Calculated properties

| Compound | Space group | System | measured | Theory | Remark | Result |
|---|---|---|---|---|---|---|
| K2CO3 | P21/c | - | volume = 15.71 Å³/atom (diffraction) | DFT-PBEsol | - | average volume per atom 15.7 Å³ per atom |
| AlBN2 | P3m1 | +4.5% biaxial strain in the (0001) plane | - | DFT-PBEsol | - | static relative permittivity 13.5 |
| Ag1 In1 | P4/mmm | +2% (110) biaxial strain | - | DFT-r2SCAN | - | a 3.083 Å; c-axis length 4.380 Å; mass per unit volume 8.890 g/cm^3; mean nearest-neighbour (NN) spacing 3.057 Å; shortest center-to-vertex distance in the In coordination polyhedron 3.057 Å; first-shell In bond distance (max.) 3.122 Å |
| vacancy-ordered double perovskite Cs2TeCl6 | Fm-3m | -1.5% [110] uniaxial strain | unstrained Cs2TeCl6 (Fm-3m): volume = 31.69 Å³/atom (diffraction) | PET-MAD-S 1.6 (machine-learned potential) | - | average volume per atom 32.3 Å³ per atom |
| Se2 W1 | - | sheet | - | PET-MAD-S 1.6 (machine-learned potential) | - | lowest zone-center optical phonon frequency (negative if imaginary) 162.2 cm⁻¹ |
| CdZnTe2 | P3m1 | - | - | DFT-r2SCAN | - | average volume per atom 31.9 Å³ per atom |
| Hg1 Mg1 S3 Zn1 | P3m1 | -1.6% (0001) biaxial strain | - | MACE-MPA-0 (machine-learned potential) | - | average volume per atom 23.0 Å³ per atom |
| C3 Si2 | Imma | pressurized to 3 GPa | - | DFT-PBEsol | - | first-shell C bond distance (max.) 1.723 Å; volumetric strain -1.353 % |
| Hf1 Li2 Pb1 Se4 | Pmm2 | pressurized to 2 GPa | - | HSE06@PBE | - | calculated band gap Eg 0.90 eV |
| MoTe2 | - | sheet, +2% biaxial strain in its plane | - | PET-OMat-S (machine-learned potential) | - | E(ε) − E(0) 9.216 meV per atom; mean in-plane 2D stress (positive = tensile) 1.931 N/m |
| ordered Ge0.5Si0.5SSe | P1 | P1 atomic arrangement with 58% mixed pairs | - | DFT-r2SCAN | - | ΔE relative to the C2 ordered structure (67% unlike pairs) 0.947 meV per atom |
| Ge1 N2 O1 Si1 | Cm | -0.5% (001) biaxial strain | - | DFT (LDA) | doubtful | direction-averaged hole mass mh (harmonic mean) 3.249 m₀ |
| N7 Nb1 Ti2 Zr4 | R-3m | - | - | MACE-MPA-0 (machine-learned potential) | - | B0 262 GPa |
| Ni2Ge | P63/mmc | +2% biaxial strain in the (0001) plane | - | PET-MAD-S 1.6 (machine-learned potential) | - | E(ε) − E(0) 11.89 meV per atom; mean in-plane stress σ∥ (positive = tensile) 8.013 GPa |
| Co1 Ni2 Ru1 | R-3m | - | - | PBE+D2 | doubtful: it includes the strain energy of another functional's geometry | ΔHf 0.15 eV atom⁻¹ |
| Cu1 Rh2 | I4/mcm | - | - | LDA (VWN) | - | N(E) within ~0.2 eV of EF 2.115 states/eV per atom; degree of spin polarisation around EF 6.50 %; maximum local spin moment 0.218 Bohr magnetons |
| ordered SnGe0.5Si1.5N4 | Pm | - | - | PBE+D3 | - | calculated Eg^dir 1.984 eV |
| B1 N4 Sc1 Y2 | Cm | - | - | DFT-PBEsol | - | electron effective mass m* 1.10 m₀ |
| wurtzite GaAs | P63mc | - | GaAs (F-43m): bulk modulus = 75.3 GPa (298 K, adiabatic) | GFN1-xTB (tight binding) | - | B0 53 GPa |
| Al1 Zr3 | Pm-3n | - | Al1 Zr3 (Pm-3m): volume = 21.18 Å³/atom (diffraction) | DFT-PBEsol | - | average volume per atom 20.6 Å³ per atom |
| Al1 In2 Sb3 | I-4m2 | - | - | PET-MAD-S 1.6 (machine-learned potential) | - | B0 45 GPa |
| O6 Sc3 Y1 | R3 | +0.8% [0001] uniaxial strain | - | DFT-PBE | - | calculated band gap Eg 4.30 eV |
| ScBiAl2O6 | R3 | +0.8% uniaxial strain along [0001] | - | DFT-PBE | - | electron effective mass m* 0.66 m₀ |
| Au1 Cu1 Sn8 | C222 | - | - | SevenNet-0 (machine-learned potential) | without LO-TO splitting | ω_max(Γ) 131 cm⁻¹ |
| Nb1 O4 Y1 | P-4m2 | - | Nb1 O4 Y1 (C2/c): volume = 12.36 Å³/atom (diffraction) | PET-MAD-S 1.6 (machine-learned potential) | - | average volume per atom 11.4 Å³ per atom |
| TiMo3S6Se2 | - | sheet, +2% biaxial strain in its plane | - | DFT-PBE | doubtful: the gap is so narrow that the bands may be crossed or inverted | calculated Eg^dir 0.157 eV |
| TaTiRu3Co3 | P4mm | - | - | DFT-PBEsol | - | average volume per atom 12.7 Å³ per atom |
| ordered PbZr0.5Ti0.5O3 | Pmm2 | -1.2% (010) biaxial strain | - | DFT-PBE | - | a 3.981 Å; b lattice parameter 8.042 Å; c-axis length 4.410 Å; mass per unit volume 7.639 g/cm^3; mean nearest-neighbour (NN) spacing 2.043 Å; shortest center-to-vertex distance in the Ti coordination polyhedron 1.755 Å |
| Cu3 Na1 S2 | C2/m | - | - | HSE03 | - | calculated band gap Eg 1.14 eV |
| InScAl2N4 | P3m1 | - | - | DFT-r2SCAN | - | average volume per atom 12.7 Å³ per atom |
| Pb2ZrNbO6 | P4/mmm | -1.5% uniaxial strain along [110] | - | LAK | - | calculated band gap Eg 0.00 eV |
| ordered In0.25Ga0.25Al0.5Sb0.25As0.75 | Amm2 | - | - | SCAN | - | calculated band gap Eg 0.78 eV |